When chalcopyrite zinc tin phosphide in I-42d, tetragonal is calculated with r2SCAN+rVV10, the aa component of the lattice thermal conductivity tensor at room temperature (BTE with r2SCAN force constants) is 39.99 W/(m·K), the r2SCAN lattice thermal conductivity κ_L in the b direction at room temperature from the phonon Boltzmann equation is 39.99 W/(m·K), the c-axis lattice thermal conductivity at room temperature from the Boltzmann transport equation with r2SCAN is 41.13 W/(m·K), the phonon mean-free-path at a normalised accumulated thermal conductivity of 0.5 at room temperature (Peierls–Boltzmann equation, r²SCAN) is 440.4 nm, the Tr(κ_L)/3 of the isotopically pure material at room temperature (BTE, r2SCAN functional) is 46.51 W/(m·K) and the r2SCAN BTE 4ph share of heat-carrying phonon scattering at room temperature is 15.9 %. Measurements on ZnSnP2 (I-42d) find a thermal conductivity of 4.2 W/(m K) (polycrystal, 300 K, flash thermal diffusivity).
When InSbSe in Pm, monoclinic is calculated with r2SCAN+rVV10, the aa component of the lattice thermal conductivity tensor at room temperature (BTE with r2SCAN force constants) is 1.99 W/(m·K), the r2SCAN lattice thermal conductivity κ_L in the b direction at room temperature from the phonon Boltzmann equation is 7.03 W/(m·K), the c-axis lattice thermal conductivity at room temperature from the Boltzmann transport equation with r2SCAN is 0.98 W/(m·K), the phonon mean-free-path at a normalised accumulated thermal conductivity of 0.5 at room temperature (Peierls–Boltzmann equation, r²SCAN) is 36.2 nm, the Tr(κ_L)/3 of the isotopically pure material at room temperature (BTE, r2SCAN functional) is 3.33 W/(m·K) and the r2SCAN BTE 4ph share of heat-carrying phonon scattering at room temperature is 13.3 %.
We ran r2SCAN+rVV10 on CdCu2GeTe2S2 in C2, monoclinic and found that its aa component of the lattice thermal conductivity tensor at room temperature (BTE with r2SCAN force constants) is 3.76 W/(m·K), its r2SCAN lattice thermal conductivity κ_L in the b direction at room temperature from the phonon Boltzmann equation is 3.88 W/(m·K), its c-axis lattice thermal conductivity at room temperature from the Boltzmann transport equation with r2SCAN is 3.92 W/(m·K), its phonon mean-free-path at a normalised accumulated thermal conductivity of 0.5 at room temperature (Peierls–Boltzmann equation, r²SCAN) is 119.6 nm, its Tr(κ_L)/3 of the isotopically pure material at room temperature (BTE, r2SCAN functional) is 3.83 W/(m·K) and its r2SCAN BTE 4ph share of heat-carrying phonon scattering at room temperature is 15.0 %.
We ran DFT-r2SCAN on Cu2HgIn2S5 in Cm (remark: without scattering by electrons) and found that its aa component of the lattice thermal conductivity tensor at room temperature (BTE with r2SCAN force constants) is 1.26 W/(m·K), its r2SCAN lattice thermal conductivity κ_L in the b direction at room temperature from the phonon Boltzmann equation is 2.23 W/(m·K), its c-axis lattice thermal conductivity at room temperature from the Boltzmann transport equation with r2SCAN is 1.15 W/(m·K), its Tr(κ_L)/3 of the isotopically pure material at room temperature (BTE, r2SCAN functional) is 1.55 W/(m·K) and its r2SCAN Boltzmann-transport lattice thermal conductivity κ_l along the best-conducting direction at room temperature is 2.23 W/(m·K).
We ran DFT-r2SCAN on WMn3O6 in R-3, rhombohedral (remark: without scattering by spins) and found that its aa component of the lattice thermal conductivity tensor at room temperature (BTE with r2SCAN force constants) is 2.02 W/(m·K), its r2SCAN lattice thermal conductivity κ_L in the b direction at room temperature from the phonon Boltzmann equation is 2.02 W/(m·K), its c-axis lattice thermal conductivity at room temperature from the Boltzmann transport equation with r2SCAN is 1.61 W/(m·K), its Tr(κ_L)/3 of the isotopically pure material at room temperature (BTE, r2SCAN functional) is 1.88 W/(m·K) and its r2SCAN Boltzmann-transport lattice thermal conductivity κ_l along the best-conducting direction at room temperature is 2.02 W/(m·K).
We ran r2SCAN+rVV10 on InCdAsS in R3m, rhombohedral and found that its aa component of the lattice thermal conductivity tensor at room temperature (BTE with r2SCAN force constants) is 12.88 W/(m·K), its r2SCAN lattice thermal conductivity κ_L in the b direction at room temperature from the phonon Boltzmann equation is 12.88 W/(m·K), its c-axis lattice thermal conductivity at room temperature from the Boltzmann transport equation with r2SCAN is 12.32 W/(m·K), its phonon mean-free-path at a normalised accumulated thermal conductivity of 0.5 at room temperature (Peierls–Boltzmann equation, r²SCAN) is 181.1 nm, its Tr(κ_L)/3 of the isotopically pure material at room temperature (BTE, r2SCAN functional) is 12.95 W/(m·K) and its r2SCAN BTE 4ph share of heat-carrying phonon scattering at room temperature is 28.3 %.
When CaAl2P2 in P63/mmc is calculated with r2SCAN+rVV10, the aa component of the lattice thermal conductivity tensor at room temperature (BTE with r2SCAN force constants) is 19.58 W/(m·K), the r2SCAN lattice thermal conductivity κ_L in the b direction at room temperature from the phonon Boltzmann equation is 19.58 W/(m·K), the c-axis lattice thermal conductivity at room temperature from the Boltzmann transport equation with r2SCAN is 12.65 W/(m·K), the phonon mean-free-path at a normalised accumulated thermal conductivity of 0.5 at room temperature (Peierls–Boltzmann equation, r²SCAN) is 42.5 nm, the Tr(κ_L)/3 of the isotopically pure material at room temperature (BTE, r2SCAN functional) is 17.58 W/(m·K) and the r2SCAN BTE 4ph share of heat-carrying phonon scattering at room temperature is 6.6 %.
We ran DFT-r2SCAN on calcium sulfide in F-43m, cubic and found that its aa component of the lattice thermal conductivity tensor at room temperature (BTE with r2SCAN force constants) is 16.30 W/(m·K), its r2SCAN lattice thermal conductivity κ_L in the b direction at room temperature from the phonon Boltzmann equation is 16.30 W/(m·K), its c-axis lattice thermal conductivity at room temperature from the Boltzmann transport equation with r2SCAN is 16.30 W/(m·K), its phonon mean-free-path at a normalised accumulated thermal conductivity of 0.5 at room temperature (Peierls–Boltzmann equation, r²SCAN) is 29.1 nm, its Tr(κ_L)/3 of the isotopically pure material at room temperature (BTE, r2SCAN functional) is 16.51 W/(m·K) and its r2SCAN BTE 4ph share of heat-carrying phonon scattering at room temperature is 9.7 %.